Calculations on Na2InReO6 [P2_1/c, no. 14] (temperature: 300) with DFT-r2SCAN yield a largest principal value of the r2SCAN BTE lattice thermal conductivity tensor at 300 K of 3.42 W m⁻¹ K⁻¹, a Tr(κL)/3 of the isotopically pure material at 300 K (BTE, r2SCAN functional) of 3.27 W m⁻¹ K⁻¹, a fractional four-phonon contribution to the inverse lifetime of heat-carrying phonons at 300 K from Boltzmann transport theory at the r2SCAN level of 11 % and a mean free path above which phonons carry half of the heat at 300 K (Boltzmann transport, r²SCAN) of 10.8 nm.

With DFT-r2SCAN, we obtain for CsNaPO3F [P2_1/m, no. 11] a volume per atom of 17.3 Å³/atom.

With DFT-HSE06, we obtain for BiCd2As3Cl4 [Pm, no. 6] a computed E_gap of 1.30 eV.

With DFT-r2SCAN, we obtain for BaAg2MgV2O8 [P-3, no. 147] an ion-clamped dielectric constant of 4.21, a min. optical phonon freq. (Γ point) of 51 cm-1 and an ω_max(Γ) with LO–TO splitting of 930 cm-1.

Calculations on Pd5HgSe [P4/mmm, no. 123] with DFT-PBEsol yield a phonon-limited TCR at 300 K of 0.35 % per K.

With anisotropic Eliashberg theory in PBEsol, we obtain for YCuSn [P6_3mc, no. 186] a Tc (aniso. Eliashberg) of 0.0 K.

Calculations on 1T'-TaTe2 [C2/m, no. 12] with r2SCAN+rVV10 yield an E_f of -0.43 eV/atom.

With r2SCAN+rVV10, we obtain for NaTlI [Cmcm, no. 63] a net magnetic moment μ of 0.00 μ_B/atom.

With DFT-HSE06, we obtain for TiPN3 [Cc] a computed minimum direct band gap of 3.46 eV.

Calculations on Sr2ScAsO6 [Fm-3m] with evGW0 from r2SCAN yield a minimum direct band gap (evGW0) of 6.62 eV.

Calculations on InHS2 [Pmn2_1, no. 31] with DFT-r2SCAN yield a net magnetic moment μ of 0.00 μ_B/atom.

Calculations on La2AlSi [Amm2] with DFT-PBEsol yield a lowest principal resistivity ρ_min at 300 K (phonon scattering only) of 51.51 uOhm cm, a maximum-to-minimum directional resistivity ratio of 2.15, an electron-phonon resistivity at 77 K in the Ziman approximation of 14.22 uOhm cm, a phonon-limited TCR at 300 K of 0.35 % per K, an electron momentum relaxation time at 300 K (Drude model) of 7.1 fs and a ħω_p (PBEsol) of 3.05 eV.

Calculations on K3Li2Au [P4/nmm] with r2SCAN, from the optical spectrum yield a free-carrier plasma frequency ωp of 4.47 eV.

Calculations on rutile PtO2 with DFT-HSE06 yield a computed minimum direct band gap of 0.62 eV.

Calculations on Tl2MnVI6 [Fm-3m] with r2SCAN+rVV10 yield a ρ of 5.90 g/cm³, a ΔE vs. competing phases of 124 meV per atom and a cohesive energy Ec of 2.85 eV/atom.

Calculations on ZrTc3 [Fm-3m, no. 225] with DFT-PBEsol yield an E_f of -0.05 eV/atom.

With r2SCAN, from the optical spectrum, we obtain for MgBe13 [Fm-3c, no. 226] a free-carrier plasma frequency ωp of 3.64 eV.

Calculations on CsRb2(BH4)3 [Imm2, no. 44] with DFT-r2SCAN yield a net magnetic moment μ of 0.00 μ_B/atom.

Calculations on Li2TbTl [Fm-3m] with DFT-HSE06 (remark: 4f levels left out) yield a computed E_gap of 0.00 eV.

With DFT-HSE06, we obtain for Bi2TaSbO8 [P-1, no. 2] a net magnetic moment μ of 0.00 μ_B/atom.

With DFT-r2SCAN, we obtain for BaPtAg3 [I4mm] a ρ of 9.36 g/cm³, a ΔE vs. competing phases of 79 meV per atom, a cohesive energy Ec of 3.55 eV/atom and a density of states at the Fermi energy of 0.34 per eV per atom.

Calculations on half-Heusler TiNiSi with DFT-r2SCAN yield a ρ of 5.26 g/cm³, a ΔE vs. competing phases of 47 meV per atom and a cohesive energy Ec of 5.49 eV/atom.

Calculations on Bi2GeTeSe3 [R3m, no. 160] with r2SCAN+rVV10 yield a net magnetic moment μ of 0.00 μ_B/atom.

With r2SCAN+rVV10, we obtain for BaHfS3 [Pnma] a net magnetic moment μ of 0.00 μ_B/atom.

With DD-r2SCANH with spin-orbit coupling, we obtain for Cs2CaSnO4 [Pnma] a computed E_gap of 5.97 eV.

Calculations on KLiCdS2 [I-4m2, no. 119] with r2SCAN, of the electrons alone yield a real part of the refractive index of 2.027 and an optical anisotropy Δn of 0.147.

Calculations on Mg2PbP2 [P-3m1, no. 164] with DFT-PBEsol yield a temperature coefficient of the bandgap dE_g/dT around 300 K, excluding thermal expansion of -0.143 meV/K, an optical dielectric constant ε∞ (PBEsol) of 15.8, an ε0 (PBEsol) of 53.1 and a ⟨ħω⟩ of the polar modes (PBEsol) of 23 meV.

Calculations on LiAsSe2 [Cc, no. 9] with r2SCAN+rVV10 yield a computed minimum direct band gap of 0.93 eV. In the lab, it shows a band gap of 1.11 eV (powder).

With DFT-r2SCAN, we obtain for Nb3GeC [Cmcm, no. 63] a mean interband contribution to Im ε between 800 and 2500 nm of 40.9, a volume-normalized absorption cross-section of a small spherical particle in water, averaged over λ = 700–1350 nm of 3.9 μm² per μm³ and a volume-normalized absorption cross-section of a small spherical particle in water, averaged over λ = 400–700 nm of 13.5 μm² per μm³.

With HSE06+D3, we obtain for calomel (HgCl) a net magnetic moment μ of 0.00 μ_B/atom.

With DFT-PBEsol, we obtain for CaCd2In [P4/mmm, no. 123] (wavelength: 633, thickness: 10) a minimum plasma frequency over polarization directions of 6.94 eV, an optical reflectance for 633 nm light of 82 %, a localized surface plasmon resonance quality factor −ε1/ε2 at 633 nm of 1.84, a lightness index L* of 92, a CIELAB red–green component of 0.00 and a b* value of 3.

With G0W0@r2SCAN, we obtain for SrMg2As2 [P-3m1, no. 164] (start: r²SCAN) a smallest vertical quasi-particle gap at the G₀W₀ level with an r²SCAN reference of 2.75 eV and a smallest vertical gap minus band gap by single-shot GW on r2SCAN orbitals of 0.34 eV.